{"formula": "TaWV2Se8", "sg": "Imm2", "case": "Sc substituting for V, 1 in 4", "xc": "r2SCAN+D3(BJ)", "electronic density of states near the Fermi level (within about 0.4 eV) [states/eV per atom]": 0.476, "degree of spin polarisation around E_F [%]": 29.26, "cell spin magnetic moment [Bohr magnetons]": 2.452, "max. atomic spin moment m_s [Bohr magnetons]": 0.975}
{"formula": "BaMg6Ga4", "sg": "P-6m2", "case": "neutral Ga vacancy (9-fold site), 33-atom cell", "xc": "PBEsol", "electronic density of states near the Fermi level (within about 0.4 eV) [states/eV per atom]": 0.370}
{"formula": "W3NbS4Se4", "sg": "P-6m2", "case": "neutral selenium monovacancy (site 1 of 2), 36-atom simulation cell", "xc": "SCAN", "electronic density of states near the Fermi level (within about 0.4 eV) [states/eV per atom]": 0.255}
{"formula": "Sn4S5SeTe2", "sg": "Pm", "case": "antimony atom occupying a sulfur lattice site (site 3 of 5), 1/10 substitution", "xc": "r2SCAN+D3(BJ)+SOC", "electronic density of states near the Fermi level (within about 0.4 eV) [states/eV per atom]": 0.224}
{"formula": "ZnAu3Sc2Mg2", "sg": "P-4m2", "case": "lead atom occupying a magnesium lattice site, 1/8 substitution", "xc": "r2SCAN+SOC", "electronic density of states near the Fermi level (within about 0.4 eV) [states/eV per atom]": 0.436}
{"formula": "orthorhombic Al6Mn", "case": "antimony atom occupying an aluminum lattice site (site 1 of 3), 1/24 substitution", "xc": "optB86b-vdW", "electronic density of states near the Fermi level (within about 0.4 eV) [states/eV per atom]": 0.309}
{"formula": "SnLa4Sb2", "sg": "I-42d", "xc": "r2SCAN+D3(BJ)", "electronic density of states near the Fermi level (within about 0.4 eV) [states/eV per atom]": 0.851}
{"formula": "CuNi4Ta", "sg": "F-43m", "case": "palladium atom occupying a nickel lattice site, 1/16 substitution", "xc": "r²SCAN", "electronic density of states near the Fermi level (within about 0.4 eV) [states/eV per atom]": 0.676}
{"formula": "Heusler AlCo2Nb", "sg": "Fm-3m", "xc": "rSCAN", "electronic density of states near the Fermi level (within about 0.4 eV) [states/eV per atom]": 0.244, "degree of spin polarisation around E_F [%]": 93.50, "max. atomic spin moment m_s [Bohr magnetons]": 1.151, "expt.": "ordered moment 0.67 μB (for Co)"}
{"formula": "YNiCu", "sg": "Pmma", "xc": "SG4", "electronic density of states near the Fermi level (within about 0.4 eV) [states/eV per atom]": 0.689}
{"formula": "SnTi4C2P", "sg": "P-6m2", "xc": "TM", "electronic density of states near the Fermi level (within about 0.4 eV) [states/eV per atom]": 0.389}
{"formula": "InY4S2", "sg": "P2_1/m", "case": "neutral interstitial yttrium, 28-atom simulation cell", "xc": "HSE06", "electronic density of states near the Fermi level (within about 0.4 eV) [states/eV per atom]": 0.491}
{"formula": "Mo3ReS4Se4", "sg": "P3m1", "case": "Te substituting for Se (site 3 of 4), 1 in 12", "xc": "optB88-vdW", "electronic density of states near the Fermi level (within about 0.4 eV) [states/eV per atom]": 0.365}
{"formula": "Ga4CuPt3Ca2", "sg": "P-4m2", "case": "scandium atom occupying a calcium lattice site, 1/8 substitution", "xc": "r2SCAN+SOC", "electronic density of states near the Fermi level (within about 0.4 eV) [states/eV per atom]": 0.465}
{"formula": "Bi4Y5Te", "sg": "I4/m", "case": "neutral yttrium antisite on the bismuth site, 30-atom simulation cell", "xc": "EV93", "electronic density of states near the Fermi level (within about 0.4 eV) [states/eV per atom]": 0.473}
{"formula": "Ga3Al3N4As2", "sg": "P3m1", "xc": "r²SCAN", "electronic density of states near the Fermi level (within about 0.4 eV) [states/eV per atom]": 0.091}
{"formula": "beta-TcCl3", "case": "neutral chlorine antisite on the technetium site, 32-atom simulation cell", "xc": "HSE06", "remark": "doubtful: a missing or small moment may come from starting with too little spin, or none", "electronic density of states near the Fermi level (within about 0.4 eV) [states/eV per atom]": 0.346}
{"formula": "BiMg15", "sg": "P-6m2", "xc": "HSE06", "electronic density of states near the Fermi level (within about 0.4 eV) [states/eV per atom]": 0.362}
{"formula": "BiInAuNi3", "sg": "P3m1", "xc": "r²SCAN", "electronic density of states near the Fermi level (within about 0.4 eV) [states/eV per atom]": 0.541}
{"formula": "CdCu2Ca5", "sg": "Fmmm", "case": "aluminum atom occupying a cadmium lattice site, 1/4 substitution", "xc": "PBEsol", "electronic density of states near the Fermi level (within about 0.4 eV) [states/eV per atom]": 0.706}
{"formula": "Ti2S3", "sg": "P-31c", "case": "neutral titanium monovacancy (site 1 of 3), 40-atom simulation cell", "xc": "HSE06", "electronic density of states near the Fermi level (within about 0.4 eV) [states/eV per atom]": 0.337}
{"formula": "Zr3N2", "sg": "R-3c", "xc": "SCAN", "electronic density of states near the Fermi level (within about 0.4 eV) [states/eV per atom]": 0.471}
{"formula": "Fe2Co5Ni5", "sg": "C2/m", "xc": "optPBE-vdW", "electronic density of states near the Fermi level (within about 0.4 eV) [states/eV per atom]": 1.071, "degree of spin polarisation around E_F [%]": -59.78, "max. atomic spin moment m_s [Bohr magnetons]": 2.664}
{"formula": "Zn2PdBa", "sg": "R3m", "xc": "PBEsol", "electronic density of states near the Fermi level (within about 0.4 eV) [states/eV per atom]": 0.532}
{"formula": "Al2Cu2PdIrTi2", "sg": "P-4m2", "xc": "PBEsol", "electronic density of states near the Fermi level (within about 0.4 eV) [states/eV per atom]": 0.549}
{"formula": "MoWNb2S8", "sg": "Pm", "case": "tantalum atom occupying a niobium lattice site (site 1 of 2), 1/4 substitution", "xc": "r2SCAN+D3(BJ)", "electronic density of states near the Fermi level (within about 0.4 eV) [states/eV per atom]": 0.436}
{"formula": "WV2Si3Ge3", "sg": "C2", "xc": "LDA", "electronic density of states near the Fermi level (within about 0.4 eV) [states/eV per atom]": 0.439}
{"formula": "RhNb", "sg": "Pmma", "case": "platinum atom occupying a rhodium lattice site (site 2 of 2), 1/12 substitution", "xc": "HSE06", "electronic density of states near the Fermi level (within about 0.4 eV) [states/eV per atom]": 0.684}
{"formula": "Nb2TaSiC4", "sg": "P3m1", "case": "nitrogen atom occupying a carbon lattice site (next to 3 Nb and 1 Si), 1/16 substitution", "xc": "r2SCAN-L", "electronic density of states near the Fermi level (within about 0.4 eV) [states/eV per atom]": 0.429}
{"formula": "Al5CuHf", "sg": "P4/mmm", "case": "neutral interstitial boron atom, 28-atom simulation cell", "xc": "r2SCAN+SOC", "electronic density of states near the Fermi level (within about 0.4 eV) [states/eV per atom]": 0.385}
{"formula": "Ga3La", "sg": "P6_3/mmc", "xc": "HSEsol", "electronic density of states near the Fermi level (within about 0.4 eV) [states/eV per atom]": 0.250}
{"formula": "Zn11NiY", "sg": "P-1", "case": "neutral zinc monovacancy (next to 2 Ni and 8 Zn), 26-atom simulation cell", "xc": "MS1", "electronic density of states near the Fermi level (within about 0.4 eV) [states/eV per atom]": 0.385}